Calculated properties

We ran r2SCAN+rVV10 on Sc6F11 (R-3m, No. 166) and found that its density is 1.57 g/cm³, its energy above competing phases is 460 meV/atom, its cohesive energy is 5.29 eV/atom and its states at Fermi level is 0.09 per eV per atom. We ran DD-r2SCANH on 1T-SiS2 (P-3m1, No. 164) and found that its theoretical band gap is 2.72 eV. When Mg2SiO4 (Fddd, No. 70) is calculated with DFT-r2SCAN, the volume is 10.4 Å³ per atom. Experiment gives Mg2SiO4 (Pnma) a volume of 10.31 Å³/atom (77 K, diffraction). When Cs2Mg(OCN)4 (I-42m) is calculated with DFT-r2SCAN, the magnetic moment is 0.00 μB per atom. We ran r2SCAN+rVV10 on the (100) surface of Y2HgS4 (Fd-3m) (another cut) (remark: may be polar) and found that its surface energy is 0.75 J/m². We ran DFT-r2SCAN on LaY2O3Br3 (C2/m) and found that its density is 4.89 g/cm³, its energy above competing phases is 54 meV/atom and its cohesive energy is 5.94 eV/atom. We ran DFT-r2SCAN on cubic Th3P4-type Ti3N4 and found that its volume is 9.1 Å³ per atom. We ran DFT-r2SCAN on CaO2 (I4/mmm, No. 139) and found that its formation energy is -2.08 eV per atom. In experiments on it, the formation enthalpy is -652.7 kJ/mol (298 K).